DFT results

We ran PBE on 2H-aluminum nitride ((0001)-plane biaxial strain: -1%) and found that its low-frequency dielectric constant is 9. In experiments on unstrained AlN (hexagonal, P63mc), the static permittivity is 9.1. We ran LDA on Ga2AlN3 (#156) (+3% axial strain in the [11-20] direction) and found that its low-frequency dielectric constant is 10. We ran PBEsol on RbSbF6 (R-3) (on the lattice of RbAsF6) and found that its low-frequency dielectric constant is 5. When LaH2F (#191) (+1% axial strain in the [11-20] direction) is calculated with PBEsol, the low-frequency dielectric constant is 15. We ran PBE on InGa3Al2N6 (P-4m2) (+3% biaxial strain in the (001) plane) and found that its low-frequency dielectric constant is 11. When 3R-tungsten disulfide ((0001)-plane biaxial strain: -2.25%) is calculated with PBE+D3(BJ), the low-frequency dielectric constant is 12. When rock-salt lithium hydride is calculated with PBE, the low-frequency dielectric constant is 15. Experimentally, it has a static permittivity of 12.9. We ran PBE+D3 on cubic aluminum phosphide and found that its low-frequency dielectric constant is 10. When it is measured, the static permittivity is 9.8 (zincblende).